DFT results

formula; space group; theory; volume [A^3/atom]; lab value
Cu; Fm-3m; MS2; 11.1; volume 11.83 Å³/atom (diffraction)